orthorhombic Cu4Y3LuGe2Si2 (Cmcm) | r2SCAN+rVV10 | V/N 18.4 Å³ per atom
triclinic MoIn2O3 (P1) | r2SCAN meta-GGA | V/N 15.1 Å³ per atom
AgSiTe2 (P21/c) | r2SCAN+rVV10 | formation enthalpy -0.08 eV per atom
orthorhombic NbGe2 (niobium digermanide) (Fddd) | the learned potential PET-MAD, at its own relaxed structure and not DFT's | volume V after geometry optimisation with a machine-learned force field 16.17 Å³ per atom | MLIP formation energy (MLIP-relaxed structures) -0.333 eV per atom | machine-learned force field energy above the hull of competing phases at MLFF-optimised geometries -38 meV per atom [lab value: NbGe2 (P6222): formation enthalpy = -20.8 kcal/mol (298 K)]
orthorhombic Pb2Sr4Ba2NF (Cmmm) | r2SCAN+rVV10 | total magnetic moment per atom 0.00 μB per atom
monoclinic Mn3Ca2O8 (C2/m) | r2SCAN+U | bulk elastic modulus 144 GPa [lab value: bulk modulus = 130 GPa (monoclinic layered, 120 K, high-pressure neutron powder diffraction)]
SmGdCrNiSi4 (Pmmn), (111) surface | r2SCAN meta-GGA | surface energy γ 1.54 J/m²
triclinic Au2Bi2YEuCeCaO12 (P1) | a learned potential, on a structure that the potential relaxed and DFT didn't | equilibrium volume V0 from ML force field relaxation only (no DFT relaxation) 14.08 Å³ per atom | MLFF formation energy E_form of the MLFF-optimised structure without DFT re-optimisation -2.167 eV per atom | MLP-predicted formation energy with respect to competing phases for a structure relaxed by the MLP only, without DFT 79 meV per atom
cubic Al2PtFe (Fm-3m) | r2SCAN meta-GGA | bulk elastic modulus 157 GPa
monoclinic V7Mg3Si5O20 (C2/m) | r2SCAN+U | formation enthalpy -2.75 eV per atom
monoclinic Ti3MnSe6S2 (C2/m) | r2SCAN+rVV10 | calculated energy band gap 0.00 eV
monoclinic Ba2PF (P21/c) | r2SCAN meta-GGA | density 4.58 g/cm³ | E_compound − E_competing phases 2 meV per atom | cohesive energy 4.43 eV per atom
rhombohedral AlZn4AgCu2Ir2 (R-3m) | r2SCAN+rVV10 | density 11.26 g/cm³ | cohesive energy 3.97 eV per atom | Fermi-level density of states 0.239 per eV per atom
orthorhombic RuNaO3 (Pnma) | r2SCAN meta-GGA | bulk elastic modulus 160 GPa
cubic RhCoMnSb (F-43m) | r2SCAN meta-GGA | bulk elastic modulus 173 GPa
hexagonal Be3SiS5 (P63mc) | HSE06 hybrid DFT | calculated minimum direct band gap 3.05 eV
BiCd2Mn2InTe4 (Imm2) | r2SCAN+rVV10 | bulk elastic modulus 41 GPa
trigonal C3Sb5As (P-3) | r2SCAN+rVV10 | total magnetic moment per atom 0.00 μB per atom
hexagonal GaPd6Sb2 (P-62m) | r2SCAN meta-GGA | density 10.65 g/cm³ | E_compound − E_competing phases -22 meV per atom | cohesive energy 4.15 eV per atom | Fermi-level density of states 0.17 per eV per atom
monoclinic CaSiO2 (P21/m) | r2SCAN meta-GGA | density 2.78 g/cm³ | E_compound − E_competing phases 161 meV per atom | cohesive energy 5.86 eV per atom
rock-salt cesium fluoride (Fm-3m) | r2SCAN meta-GGA | calculated energy band gap 6.14 eV [lab value: band gap = 10.0 eV]
NaCoC (Cmce) | r2SCAN meta-GGA | density 3.70 g/cm³ | E_compound − E_competing phases 318 meV per atom | cohesive energy 4.15 eV per atom | Fermi-level density of states 0.18 per eV per atom
monoclinic CrGa3Te6 (P21/m) | r2SCAN+rVV10 | formation enthalpy -0.35 eV per atom
berdesinskiite (V2TiO5) | r2SCAN+U | density 4.54 g/cm³ [lab value: density = 4.536 g/cm³ (berdesinskiite, from X-ray cell)]
tetragonal YCe2H6 (I4/mmm) | r2SCAN meta-GGA | ΔE for H2 release 1.99 eV per molecule | first-step weight loss due to H2 release 1.07 %
tetragonal InZnPt2 (I4/mmm) | r2SCAN+rVV10 | density 15.10 g/cm³ | E_compound − E_competing phases 66 meV per atom | cohesive energy 4.69 eV per atom | Fermi-level density of states 0.22 per eV per atom
hexagonal Ni4ScSi3 (P63/mmc) | r2SCAN meta-GGA | total magnetic moment per atom 0.00 μB per atom
trigonal Mg5CBi2 (P-3m1) | r2SCAN+rVV10 | V/N 24.9 Å³ per atom
PaFe4Ni8 (I4/mmm) | r2SCAN meta-GGA | formation enthalpy -0.18 eV per atom
triclinic Sc2NiO4 (P-1) | r2SCAN+U | calculated energy band gap 3.61 eV
Ba3Nb2Re2O12 (Pn-3m) | HSE06 hybrid DFT | calculated minimum direct band gap 0.69 eV | density 7.50 g/cm³
monoclinic SmLaSiO5 (P21/c) | r2SCAN meta-GGA | V/N 14.2 Å³ per atom